C4H5ClN2O4 (space group P21/c), at 1.5 GPa; HSE06+D3; lattice constant a 5.080 Å; lattice constant b 8.424 Å; lattice constant c 14.84 Å; density 1.973 g/cm³; mean distance to the nearest neighbour 1.196 Å; shortest distance from Cl to its first shell of neighbours 1.426 Å; vs measured: C4H5ClN2O4 (P21/c): a = 5.276, b = 8.627 Å (294 K, diffraction, on the paper's own axes)
Cu2TiSeTe2 (space group Cmc21); r2SCAN; lattice constant a 12.74 Å; lattice constant b 6.446 Å; lattice constant c 6.296 Å; density 6.539 g/cm³; mean distance to the nearest neighbour 2.459 Å; shortest distance from Te to its first shell of neighbours 2.624 Å
InBiS2 (space group R-3m); r2SCAN; lattice constant a 3.753 Å; lattice constant c 25.35 Å; density 6.250 g/cm³; mean distance to the nearest neighbour 2.650 Å
PdAu3Ga6 (space group P3m1), external pressure of 4 GPa; r2SCAN; lattice constant a 3.965 Å; lattice constant c 12.98 Å; density 10.48 g/cm³; mean distance to the nearest neighbour 2.561 Å; shortest distance from Pd to its first shell of neighbours 2.504 Å; longest distance from Pd to its first shell of neighbours 2.709 Å